## HgFePb2O4 (space group P4/mmm)
DFT-r2SCAN results
magnetic moment: 0.44 μB per atom

## HfCoCsF7 (space group Cmcm)
DFT-r2SCAN results
magnetic moment: 0.30 μB per atom

## VTi3Tl2O9 (space group C2/m)
PBE+U results
magnetic moment: 0.07 μB per atom

## Au8CoEu2 (space group P4/mmm)
PBE+U results
magnetic moment: 1.12 μB per atom

## CdMnSeTe (space group R3m), spins ferromagnetic
DFT-r2SCAN results
magnetic moment: 1.25 μB per atom

## Ni5CoFeMn (space group Pmm2), under biaxial strain of +3.6% in the (001) plane, other dimensions fixed
DFT-PBE results
magnetic moment: 1.36 μB per atom

## Fe2AsBr (space group P-6m2), spins ferromagnetic
DFT (LDA) results
magnetic moment: 0.89 μB per atom

## cubic perovskite strontium ferrate(IV) (space group Pm-3m)
DFT-r2SCAN results
magnetic moment: 0.76 μB per atom
measured: saturation moment per atom = 0.7 μB (in a saturating field, 4 K, pulsed-field magnetization along [111])

## CoMoSi (space group F-43m)
MS2 results
magnetic moment: 0.28 μB per atom

## VSi4C5 (space group Imm2)
DFT-PBEsol results
magnetic moment: 0.10 μB per atom

## spinel TiCrCuS4 (space group Imma), biaxial ε_∥ = +1%, (100) plane
DFT-PBEsol results
magnetic moment: 0.41 μB per atom

## RuHfBa2O6 (space group Fm-3m), +1.5% strain along the [001] axis, no transverse cell relaxation
DFT-r2SCAN results
magnetic moment: 0.20 μB per atom

## MoCrC2 (space group R-3m)
DFT-PBE results
magnetic moment: 0.40 μB per atom

## VTaTi2Se8 (space group Cmm2)
DFT-PBE results
magnetic moment: 0.14 μB per atom

## BiFeO3 (space group R3c), +2% biaxial strain in the (10-10) plane
DFT (LDA) results
magnetic moment: 0.54 μB per atom
measured: BiFeO3 (perovskite): saturation moment per atom = 0.01 μB (in a saturating field, 5 K, weak ferromagnetism of canted antiferromagnet, epitaxial film, SQUID magnetometry)

## VPt2Se4Te2 (space group P-3m1), +2% biaxial strain in the (0001) plane
r2SCAN+rVV10 results
magnetic moment: 0.17 μB per atom